| formula | space group | case | method | remark | result | measured |
|---|---|---|---|---|---|---|
| Al4P2AsSb | Pmm2 | +1.5% uniaxial strain along [001] | DFT (PBEsol) | - | calculated energy gap 0.34 eV | - |
| Ag1 Al1 Co1 Ti1 | No. 99 | -2.4% (001) biaxial strain | WC | - | D(E) averaged from about 0.2 eV below to about 0.2 eV above E_F 0.873 states/eV per atom; strain energy 6.353 meV per atom; average in-plane stress (σ_xx + σ_yy)/2 (tensile > 0) -3.111 GPa | - |
| ordered In0.5Al0.5Sb | No. 160 | uniaxially strained by -3% along [0001] | SevenNet-0+D3(BJ) (machine-learned potential) | without LO-TO splitting | highest optical phonon frequency at Γ 293 cm⁻¹ | - |
| CdHgZn2Te4 | R3m | +1.5% biaxial strain in the (0001) plane | PET-OMAD-S (machine-learned potential) | - | strain energy 3.332 meV per atom; average in-plane stress (σ_xx + σ_yy)/2 (tensile > 0) 1.112 GPa | - |
| Ga6 S1 Se5 | - | 2D slab | DFT (LDA) | - | electron affinity χ 4.00 eV | - |
| Hf1 S2 Te2 W1 | No. 187 | -1% (0001) biaxial strain | rev-vdW-DF2 | doubtful | unit cell dimension c 13.17 Å | - |
| Pt1 S1 Se1 | No. 186 | pressure: 1 GPa | rev-vdW-DF2 | - | D(E) averaged from about 0.2 eV below to about 0.2 eV above E_F 0.598 states/eV per atom | - |
| SiGe5N8 | I-4 | -1% biaxial strain in the (001) plane | DFT (PBE) | - | m_e* 0.24 m0 | - |
| Sn4As3 | R-3m | +3.6% uniaxial strain along [1-100] | DFT (PBEsol) | - | mean atomic volume 25.0 Å³/atom | unstrained Sn4As3 (R-3m): volume = 24.76 Å³/atom (diffraction) |
| Li1 Mn1 O4 Tm1 | No. 129 | - | PBE+U | - | lattice constant a 3.662 Å; unit cell dimension c 11.90 Å | - |
| rock-salt BaS | Fm-3m | +1% uniaxial strain along [001] | GW (G₀W₀@PBE) | - | calculated energy gap 3.41 eV | unstrained BaS (Fm-3m): band gap = 4.0 eV |
| Al1 B4 Cd1 Ir4 | No. 12 | - | DFT (PBEsol) | - | formation energy -0.29 eV per atom | - |
| Co2 Ni2 Pd1 | No. 166 | +2% (0001) biaxial strain | DFT (PBE) | - | net spin moment 1.04 μB/atom | - |
| F6 K2 Ti1 | No. 164 | [11-20]–[1-100] shear strain: +1.5% | HSEsol | - | calculated direct band gap 7.115 eV | - |
| O4 Ti1 V1 | No. 119 | - | DFT (PBEsol) | - | formation energy -2.76 eV per atom | - |
| Hf1 O8 Si2 Zr1 | No. 10 | lattice parameters set to HfZrTi2O8 values | DFT (PBE) | - | m_e* 0.87 m0 | - |